potassium tetrachloroplatinate(II) (P4/mmm, no. 123); PBEsol; V/N: 29 Å³ per atom; vs experiment: volume 29.23 Å³/atom (diffraction)
MgRuO4F (C2/m); PBEsol+SOC; magnetic moment per atom: 0.1 μ_B/atom
MgHfNi2 (Fm-3m, no. 225); AM05; calculated E_gap: 0.0 eV
Zr2S (P6_3/mmc, no. 194), -1.5% uniaxial strain along [0001]; PET-OMAD-S (machine-learned potential) (remark: without LO-TO splitting); top zone-centre optical mode: 327 cm-1
GeBiF5 (C2/c); r2SCAN (remark: without LO-TO splitting); top zone-centre optical mode: 509 cm-1
BaSrCaTeO6 (Cm); SevenNet-0 (machine-learned potential) (remark: without LO-TO splitting); top zone-centre optical mode: 702 cm-1
silver indium telluride (I-42d, no. 122); AM05 (remark: without LO-TO splitting); top zone-centre optical mode: 165 cm-1; vs experiment: highest zone-centre phonon 168 cm⁻¹ (far-infrared reflectivity)
Li2CdSnS4 (I-42m, no. 121), -3% biaxial strain in the (001) plane; r2SCAN (remark: without LO-TO splitting); top zone-centre optical mode: 377 cm-1